{"formula": "LaHg2Tl", "sg": "Fm-3m", "xc": "PET-MAD-S 1.6 (machine-learned potential)", "bulk elastic modulus [GPa]": 51}
{"formula": "Zr2VW3", "sg": "P4/mmm", "xc": "MACE-MPA-0 (machine-learned potential)", "VRH shear modulus G [GPa]": 42.80, "Young's modulus (Voigt–Reuss–Hill average) [GPa]": 118.9, "elastic stiffness coefficient c11 [GPa]": 266.7, "elastic stiffness coefficient c12 [GPa]": 127.0, "elastic stiffness coefficient c13 [GPa]": 137.9, "elastic stiffness coefficient c33 [GPa]": 275.8}
{"formula": "Ca3GeO5", "sg": "P-43m", "xc": "MACE-MPA-0 (machine-learned potential)", "VRH shear modulus G [GPa]": 23.41, "Young's modulus (Voigt–Reuss–Hill average) [GPa]": 64.94, "elastic stiffness coefficient c11 [GPa]": 121.3, "elastic stiffness coefficient c12 [GPa]": 83.44, "elastic stiffness coefficient c44 [GPa]": 26.96, "Hill-averaged Poisson ratio": 0.387}
{"formula": "alpha-tin monosulfide", "sg": "Pnma", "case": "+1.6% biaxial (001) strain at constant perpendicular cell length", "xc": "hybrid DFT (HSE06)", "calculated direct band gap [eV]": 1.946, "experiment": "unstrained SnS (alpha-SnS, orthorhombic Pnma): smallest direct gap = 1.3 eV (single crystal, 300 K, spectroscopic ellipsometry)"}
{"formula": "LaRuIrAsP", "sg": "Imm2", "xc": "DFT (PBEsol)", "D(E) averaged from about 0.4 eV below to about 0.4 eV above EF [states/eV per atom]": 0.531, "ΔE vs. C2221 order [meV/atom]": -5.534}
{"formula": "Sr2ZrPd3Sb4", "sg": "P-4m2", "xc": "MACE-MPA-0 (machine-learned potential)", "cell volume per atom [Å^3/atom]": 25}
{"formula": "SiCl2F3At", "sg": "Cmce", "case": "P = 0.5 GPa", "xc": "r2SCAN+D3(BJ)-ATM", "calculated bandgap energy [eV]": 2.3}
{"formula": "Au4Sn2BiSb", "sg": "P2", "xc": "rMS-RPBEl", "remark": "doubtful: it includes the strain energy of another functional's geometry", "ΔE vs. I4/mmm order [meV/atom]": 0.783}
{"formula": "ZrFeC2", "sg": "P4/nmm", "xc": "OFR2", "remark": "doubtful: it includes the strain energy of another functional's geometry", "E_form [eV atom⁻¹]": -0.4}
{"formula": "VS (vanadium monosulfide)", "sg": "Fm-3m", "xc": "DFT (r2SCAN)", "remark": "not the ground state", "E_form [eV atom⁻¹]": -1.1, "experiment": "VS (B8, P63/mmc): formation enthalpy = -188 kJ/mol (298 K)"}
{"formula": "WRh3", "sg": "P63/mmc", "xc": "mBEEF", "cell volume per atom [Å^3/atom]": 14, "experiment": "volume = 14.00 Å³/atom (diffraction)"}
{"formula": "Ba4TiRuO8", "sg": "Cmmm", "case": "-1.5% uniaxial strain along [010], other dimensions held", "xc": "DFT (PBEsol)", "net magnetic moment μ [Bohr magnetons per atom]": 0.1}